Calculated properties

Nb2Sn3Te10 in P-3m1 by DFT-LDA (remark: doubtful: it includes the strain energy of another functional's geometry) → formation enthalpy -0.15 eV per atom
CaSc2O4 in Pnma, uniaxially strained by +3% along [010] by r²SCAN → unit-cell edge length a 9.396 angstrom, cell parameter along the b axis 3.241 angstrom, c-axis lattice parameter 11.05 angstrom, mass per unit volume 3.830 g cm⁻³, mean NN distance 2.143 angstrom, shortest Ca–neighbor distance in the first coordination shell 2.442 angstrom; vs experiment: CaSc2O4 (Pnma): a = 9.65, b = 3.16, c = 11.2 Å (diffraction, on the paper's own axes); unstrained CaSc2O4 (Pnma): density = 3.89 g/cm³